Q: What does r²SCAN give for Co2Ni5Pd in Immm?
A: The net spin moment is 1.0 μB/atom.

Q: What does r2SCAN+U+rVV10 give for MnIF2 in C2/m?
A: The net spin moment is 1.2 μB/atom.

Task: estimate the r2SCAN+U result for Pb3Fe2F12 in P-1.
Answer: net spin moment 0.0 μB/atom

Q: What does r2SCAN+rVV10 give for KPu3Cl8 in Pm-3m?
A: The net spin moment is 1.4 μB/atom.

Q: What does r²SCAN give for FeAu5 in C2/m?
A: The net spin moment is 0.0 μB/atom.

Task: estimate the r²SCAN result for EuZn2P2 in P-3m1.
Answer: net spin moment 1.4 μB/atom
Measurements on it find a saturation moment per atom of 1.4 μB (trigonal anti-La2O3 (CaAl2Si2) type, single crystal, in a saturating field, magnetisation versus field).

Q: What does r2SCAN+rVV10 give for La6FeBr10 in P4_1?
A: The net spin moment is 0.0 μB/atom.

Q: What does r²SCAN give for VNi4Pd2 in P1?
A: The net spin moment is 0.2 μB/atom.

Task: estimate the r²SCAN result for Am4S7 in P-42m.
Answer: net spin moment 2.2 μB/atom

Q: What does r²SCAN give for Ba4ZnIr2O10 in Cmc21?
A: The net spin moment is 0.0 μB/atom.

Q: What does r²SCAN give for Cu2ZnIrO6 in R3?
A: The net spin moment is 0.1 μB/atom.

Task: estimate the r2SCAN+U result for NaCa3MgFeSi4O14 in P1.
Answer: net spin moment 0.2 μB/atom

Task: estimate the r²SCAN result for Co5FeS8 in F-43m.
Answer: net spin moment 0.1 μB/atom

Q: What does r2SCAN+rVV10 give for KGdHgS3 in Cmcm?
A: The net spin moment is 0.0 μB/atom.

Q: What does r2SCAN+U give for CaTi11O20 in P-1?
A: The net spin moment is 0.0 μB/atom.

Q: What does r²SCAN give for NbRuRhAu in Pmmm?
A: The net spin moment is 0.1 μB/atom.